With DFT (PBEsol), we obtain for half-Heusler TiPdGe (-0.75% biaxial strain in the (110) plane) an energy relative to the unstrained cell of 1.554 meV/atom and a mean in-plane stress, positive in tension of -1.956 GPa.

With HSE06 hybrid DFT, we obtain for Mg2YAg in F-43m a density of states within about 0.2 eV of the Fermi level of 0.520 states/eV per atom, a mean Fermi velocity of 5.135 10⁵ m/s, a shear modulus (Hill average) of 25.14 GPa, a Young's modulus (Hill average) of 64.85 GPa, an elastic constant C11 of 69.91 GPa and an elastic constant C12 of 42.24 GPa.

Calculations on Pb2GeSn in No. 156 (-2.4% biaxial strain in the (0001) plane, other dimensions held) with r2SCAN+SOC yield a density of states within about 0.2 eV of the Fermi level of 0.150 states/eV per atom.

With GW (G0W0@HSE06), we obtain for Cd2SnO4 in Pbam (+2.25% uniaxial strain along [001], other dimensions held) a theoretical band gap of 2.02 eV.

With r2SCAN meta-GGA, we obtain for Na7TaO6 in No. 146 a lattice constant a of 6.393 Å, a lattice constant c of 15.33 Å, a density of 4.020 g/cm³ and a mean distance to the nearest neighbour of 2.148 Å.

Calculations on Ga4PAs2Sb in No. 115 with WC (remark: doubtful: the gap is so narrow that the bands may be inverted) yield a hole mass (harmonic mean over directions) of 0.058 m_e.

Calculations on MgGa2 in No. 227 with PET-OMAD-S (machine-learned potential) yield a shear modulus (Hill average) of 9.90 GPa, a Young's modulus (Hill average) of 27.88 GPa, an elastic constant C11 of 58.73 GPa, an elastic constant C12 of 46.51 GPa, an elastic constant C44 of 13.68 GPa and a Poisson's ratio (Hill average) of 0.408.

As measured, unstrained HfB2 (P6/mmm) has a volume of 9.90 Å³/atom (diffraction). Calculations on AlB2-type HfB2 (-1.5% uniaxial strain along [11-20]) with TM yield a volume of 9.6 Å³/atom.

Calculations on CaAgTeCl in No. 166 with DFT-LDA yield a lowest optical phonon at the zone centre (negative if imaginary) of 35.63 cm⁻¹.

Measurements on In0.5Al0.5P (zincblende random alloy, F-43m) find a smallest direct gap of 2.6 eV (film, low-temperature optical absorption). Calculations on InAlP2 in No. 115 (+3% biaxial strain in the (001) plane, other dimensions held) with evGW0@PBEsol yield a theoretical band gap of 2.16 eV.

With DFT (PBEsol), we obtain for Pt5Cd in No. 65 a bulk modulus of 243 GPa.

Calculations on Hf3Sn in Pm-3n with PET-OMat-S (machine-learned potential) yield a lowest optical phonon at the zone centre (negative if imaginary) of 68.02 cm⁻¹.

With r2SCAN meta-GGA, we obtain for GaAl2As3 in No. 119 (remark: without LO-TO splitting) a highest zone-center phonon of 394 cm-1.

As measured, LuSi (Cmcm) has a density of 8.461 g/cm³ (X-ray) and a = 4.15, c = 3.75 Å (on the paper's own axes). With r2SCAN meta-GGA, we obtain for LuSi in No. 63 a density of 8.500 g/cm³, a mean distance to the nearest neighbour of 2.668 Å, a lattice constant a of 4.138 Å, a lattice constant b of 10.23 Å, a lattice constant c of 3.748 Å and a mean distance from the Lu site to its 7 nearest neighbours of 2.918 Å.

In experiments on unstrained CuGaO2 (R-3m), the band gap is 2.55 eV (powder, optical absorption). With HSE06 hybrid DFT, we obtain for delafossite CuGaO2 in R-3m (+1% biaxial strain in the (10-10) plane, other dimensions held) a theoretical band gap of 2.29 eV.

Calculations on Hf5Cd in No. 123 with TM yield a formation energy of 0.00 eV/atom.

With DFT (PBEsol), we obtain for BaAuP in No. 109 (on the lattice of BaAgP) a mean distance to the nearest neighbour of 2.803 Å and a mean distance from the Au site to its 3 nearest neighbours of 2.550 Å.

Calculations on Ti2Ag in No. 139 (-0.5% uniaxial strain along [001]) with HSE06 hybrid DFT (remark: without LO-TO splitting) yield a highest zone-center phonon of 311 cm-1.

Calculations on Sc2Ru3Pt in R-3m with HSE06 hybrid DFT yield a volume of 16.3 Å³/atom.

With r2SCAN meta-GGA, we obtain for Au2Ga2P2SbAs in No. 3 a formation energy of -0.09 eV/atom.

Calculations on Mo4W5 in No. 164 with DFT-LDA yield a density of states within about 0.2 eV of the Fermi level of 0.525 states/eV per atom.

With r2SCAN+SOC, we obtain for RuRh2Pt in No. 139 a volume of 14.0 Å³/atom.

With r2SCAN meta-GGA, we obtain for ScInN2 in No. 59 (remark: without LO-TO splitting) a highest zone-center phonon of 583 cm-1.

Calculations on CaCdSi in No. 129 (on the lattice of CaMgSi) with DFT (PBEsol) yield a density of states within about 0.2 eV of the Fermi level of 0.221 states/eV per atom, a Drude plasma energy (mean over directions) of 2.250 eV, a Drude plasma energy (in the basal plane) of 2.533 eV, a Drude plasma energy (along c) of 1.535 eV, a resistivity times mean free path, ρλ (mean over directions) of 44.94 10⁻¹⁶ Ω m² and a resistivity times mean free path, ρλ (in the basal plane) of 38.52 10⁻¹⁶ Ω m².